formula  space group  system  experimental value  theory  remark  result
CuNiY  Pmma, no. 51  -  -  MACE-MPA-0 (machine-learned potential)  -  incompressibility 85 GPa
CaHfO₈Sr₅  Immm, no. 71  -  -  MACE-MPA-0 (machine-learned potential)  -  cell volume per atom 17.2 Å3/atom
(010)-oriented Ag₂S₃ surface  Fdd2, no. 43  d_slab = 12.3 Å  -  HSE  -  electron affinity 3.55 eV
NiPd₃Sn₆  P2₁/c, no. 14  Va(Sn)× defect (next to 1 Ni, 4 Pd and 4 Sn), 40 atoms per supercell, pure elements as reference  -  SevenNet-l3i5 (machine-learned potential)  -  formation energy E_f 1.17 eV
CdNbO₆V  Amm2, no. 38  -  -  PET-OMAD-S+D3(BJ) (machine-learned potential)  -  isotropic shear modulus μ (Hill approximation) 10.94 GPa; E_VRH 31.05 GPa; highest Γ-point phonon frequency of the simulation cell 1050 cm^-1; ν_H 0.420; longitudinal wave speed c_L in a polycrystal 4.688 km s⁻¹; transverse acoustic velocity v_T in polycrystalline form 1.745 km s⁻¹
BeAg2SnTe4  I-42m  (100) surface, 15.1 Å film  -  r²SCAN  -  calculated energy band gap 0.46 eV
HHoO  F-43m, no. 216  N(O) defect, 25% N substitution  -  DFT-LDA  -  calculated largest E_g near the Fermi energy 1.403 eV; calculated energy separation between the highest filled and lowest empty states 0.000 eV
(11-20)-oriented BaCo₂F₆ surface  P-31m, no. 162  d_slab = 5.3 Å  -  HSE  -  VBM depth below vacuum 7.05 eV
post-perovskite GeMgO₃  -  -  GeMgO3 (Pbca): optical gap 5.68 eV (polycrystal, 295 K, diffuse reflectance)  HSE  -  calculated minimum direct band gap 4.819 eV
ScNiSn  -  (100) film, about 10 Å thick, with Ge for the outermost Sn  -  GGA-PBEsol  -  density of states within about 0.2 eV of the Fermi energy 0.593 states/eV per atom
C₆Cr₂₃  Fm-3m, no. 225  Be(Cr) defect (12-fold site), 1/23 substitution  -  GGA-PBEsol  -  substitutional energy -0.89 eV
PPdSr  P-6m2, no. 187  -  -  SevenNet-0 (machine-learned potential)  -  isotropic shear modulus μ (Hill approximation) 19.70 GPa; E_VRH 54.21 GPa; elastic modulus C11 116.1 GPa; elastic modulus C12 76.66 GPa; elastic modulus C13 47.44 GPa; elastic modulus C33 94.89 GPa
Cd₃STe₅Zn₃  P1, no. 1  Va(Te)× defect (site 5 of 5), 24 atoms per supercell, pure elements as reference  -  AM05  doubtful: it includes the strain energy of another functional's geometry  formation energy E_f 2.50 eV
Al₄InRh₅  P4/mmm, no. 123  -  -  PET-OMat-S (machine-learned potential)  -  cell volume per atom 14.2 Å3/atom
Nb₂PbSn₂TiZr₃  Amm2, no. 38  -  -  r²SCAN  -  cell volume per atom 21.4 Å3/atom
PuOBr  P4/nmm  (100) surface, 10.1 Å film  -  optPBE-vdW  doubtful: it includes the strain energy of another functional's geometry  surface energy γ 0.81 J/m²
Sc3NiCu2  Cmmm  neutral Sc-on-Cu antisite, 24-atom cell  -  r²SCAN  -  density of states within about 0.4 eV of the Fermi energy 0.741 states/eV per atom
GePb₂Si₇  Cm, no. 8  -  -  PET-OMAD-S (machine-learned potential)  -  transverse acoustic velocity v_T in polycrystalline form 2.652 km s⁻¹; θ_D^el 307.1 K
PdAuSn  I4mm  -  -  HSE  doubtful: it includes the strain energy of another functional's geometry  ΔH_f -0.37 eV/atom
Al₅P₄Sb  Cm, no. 8  Va(Al)× defect (site 3 of 5), supercell size: 50 atoms  -  r2SCAN+D3(BJ)-ATM  -  M_tot per cell 1 μ_B; maximum atom-resolved spin moment 0.148 μ_B
Al₂NiSr  Cmcm, no. 63  Sn(Al) defect, 1/16 substitution  -  GGA-PBEsol  -  substitutional energy -0.27 eV
Al₄CuInO₈  F-43m, no. 216  -  -  r2SCAN+rVV10  -  calculated largest E_g near the Fermi energy 1.220 eV; calculated energy separation between the highest filled and lowest empty states 0.248 eV
cinnabar CdTe  -  Ca(Cd) defect, 1/12 substitution  -  GGA-PBEsol  -  cell length a 4.503 Å; unit-cell edge length c 10.38 Å; mean dopant–neighbour distance over the 4 closest atoms 3.108 Å; relative variation of the volume per atom -0.425 %
Al2S3  R-3  neutral Al vacancy (site 2 of 3), 70-atom cell  -  r²SCAN  -  mean outward NN displacement Δr around the defect 0.039 Å; largest displacement of a host atom 0.108 Å
Al₂CuNb  P4/mmm, no. 123  Co(Cu) defect, 1/8 substitution  -  HSE  doubtful: it includes the strain energy of another functional's geometry  substitutional energy 0.06 eV
CaMg₆Zn₆  P6/mmm, no. 191  Cd(Mg) defect (15-fold site), 1/18 substitution  -  r²SCAN  -  density of states within about 0.4 eV of the Fermi energy 0.287 states/eV per atom
EuZn2Si2  Fmmm  -  -  BLYP+U+SOC  -  total magnetic moment per atom 1.39 μB per atom
CNi₃  P6₃22, no. 182  Pd(Ni) defect, 1/18 substitution  -  r2SCAN-L  doubtful: it includes the strain energy of another functional's geometry  substitutional energy 0.49 eV
Co₃NiSi₈  P4/mmm, no. 123  Mn(Co) defect (site 1 of 2), 1/12 substitution  -  HSE  -  density of states within about 0.4 eV of the Fermi energy 0.261 states/eV per atom
(11-20)-oriented Al₂N₄ScY surface  R3m, no. 160  d_slab = 4.7 Å  -  r²SCAN  -  electron affinity 2.31 eV
InN₂Sc₃Zn₂  Amm2, no. 38  -  -  r²SCAN  doubtful: the cell and its end members may not have kept one structure  energy of mixing ΔE_mix (reference states: Sc₂ZnN and In₂ZnN, both in space group Cmcm) -77.81 meV atom⁻¹
(11-20)-oriented HgMnTe₂ surface  R-3m, no. 166  d_slab = 7.6 Å  -  DFT-LDA  doubtful: it includes the strain energy of another functional's geometry  surface energy γ 0.57 J/m²